Calculated properties

hexagonal PrAuPb in P6₃/mmc / PET-OMat-S (machine-learned potential) / formation energy -0.6 eV per atom
tetragonal Ba₂AlTaO₆ (barium aluminum tantalate) in P4/mmm / MACE-MPA-0 (machine-learned potential) / bulk modulus 148 GPa
tetragonal Mg₅S₄Se in I4/mmm / DFT (LDA) / lowest optical phonon at the zone centre (negative if imaginary) 77.99 cm⁻¹
trigonal MnZnO₂ in P3m1, opposite spins on successive (101̄0) layers / PBE+U / magnetic moment 0.0 μB per atom
cubic Ca₃SrS in Pm3̄m / DFT-PBEsol (remark: doubtful) / density of states within about 0.2 eV of the Fermi level 0.664 states/eV per atom
titania(B) / PET-OMAD-S (machine-learned potential) / volume 12 Å³ per atom; vs lab value: TiO2 (P42/mnm): volume 10.39 Å³/atom (300 K, diffraction)
tetragonal Sr₂ZrHfO₆ in P4/mmm, at the lattice parameters of Sr₂ZrTiO₆ / PW91 / calculated smallest direct gap 3.707 eV
tetragonal Ni₁₂CdAl₃ in P4/mmm / PET-OMat-S (machine-learned potential) / volume 12 Å³ per atom
hexagonal VNb₅N₆ in P6̄m2 / DFT-PBE / lattice constant a 2.957 Å / lattice constant c 16.47 Å / density 7.980 g/cm³ / mean distance to the nearest neighbour 2.183 Å / shortest distance from V to its first shell of neighbours 2.127 Å / longest distance from V to its first shell of neighbours 2.127 Å
NbMoAs4 in Cm, +1.2% uniaxial strain along [010] / DFT-PBE / volume 18 Å³ per atom
orthorhombic Al₃GaSb₂As₂ in Cmm2 / DFT-PBE / calculated band gap 0.5 eV
monoclinic ScInN₂ in C2/m / PET-MAD-S 1.6 (machine-learned potential) / formation energy -1.1 eV per atom
Co2Cu in P-3m1, +2% biaxial strain in the (0001) plane / MEAM (force field) / volume 12 Å³ per atom
cubic Ba₂TiSnO₆ in Fm3̄m / DFT-PBE / shear modulus (Hill average) 93.97 GPa / Young's modulus (Hill average) 232.8 GPa / elastic constant C11 262.2 GPa / elastic constant C12 91.49 GPa / elastic constant C44 100.2 GPa
monoclinic Hf₃CrN₄ in C2/m, at the lattice parameters of Ti₃CrN₄ / DFT-r2SCAN / magnetic moment 0.1 μB per atom
monoclinic Sr₂ZnTeO₆ in C2/m, +0.75% biaxial strain parallel to (001) / PET-MAD-S 1.6+D3(BJ) (machine-learned potential) / energy relative to the unstrained cell 1.145 meV/atom / mean in-plane stress, positive in tension 1.928 GPa
trigonal CuAl₅ in P3̄m1, -1.5% uniaxial deformation along [0001] / DFT-PBEsol / lattice constant a 2.822 Å / lattice constant c 26.46 Å / density 3.611 g/cm³ / mean distance to the nearest neighbour 2.694 Å / shortest distance from Al to its first shell of neighbours 2.565 Å / longest distance from Al to its first shell of neighbours 2.848 Å
Co in Fm-3m / DFT-PBEsol / volume 10 Å³ per atom; vs lab value: volume 11.17 Å³/atom (diffraction)
tetragonal ZrMoS₅ in I4mm, at a pressure of 2 GPa / DFT-PBE / density of states within about 0.2 eV of the Fermi level 0.492 states/eV per atom
rhombohedral Li₂SbNbO₆ in R3̄ / DFT-PBEsol / electron effective mass 0.72 electron masses
trigonal NbMoS₂Se₂ in P3m1 / r²SCAN+rVV10 / density of states within about 0.2 eV of the Fermi level 0.451 states/eV per atom
hexagonal B₃N₂As in P6̄m2 / rev-vdW-DF2 / volume 12 Å³ per atom
Hf4Ni7Ge6 in Im-3m / DFT-PBE / magnetic moment 0.0 μB per atom
rhombohedral Al₂AsSb in R3m, +2% uniaxial deformation along [112̄0] / SevenNet-0 (machine-learned potential) / volume 27 Å³ per atom
rock-salt hafnium monocarbide in Fm3̄m, +1% biaxial strain parallel to (110) / optB88-vdW / density of states within about 0.2 eV of the Fermi level 0.141 states/eV per atom / energy relative to the unstrained cell 4.069 meV/atom / mean in-plane stress, positive in tension 5.103 GPa
orthorhombic Lu₉V₁₀Ge₁₀ in Immm / DFT-PBE / magnetic moment 0.0 μB per atom
trigonal WMoSe₂Te₂ in P3m1, -2.4% strain along the [11̄00] axis, no transverse cell relaxation / DFT-HSE06 / calculated smallest direct gap 1.770 eV
TiS₂ (titanium(IV) sulfide), freestanding sheet / DFT-r2SCAN / ionization energy 6.1 eV
ZrHfSe₃Te, freestanding sheet / DFT-PBEsol / mean distance to the nearest neighbour 2.689 Å / height between the outermost atoms 3.438 Å / lattice constant a 3.747 Å / lattice constant b 6.527 Å / mean distance from the Hf site to its 6 nearest neighbours 2.693 Å
rhombohedral CoNi₃Sn₄ in R3 / MS2 / density of states within about 0.2 eV of the Fermi level 0.509 states/eV per atom
orthorhombic Y₃Ni₈B₆ in Fmmm / DFT-PBE / lattice constant a 5.018 Å / lattice constant b 8.653 Å / lattice constant c 17.51 Å
monoclinic Ba₂LaNbS₆ in C2/m, +0.8% biaxial strain parallel to (001) / WC / electron effective mass 0.44 electron masses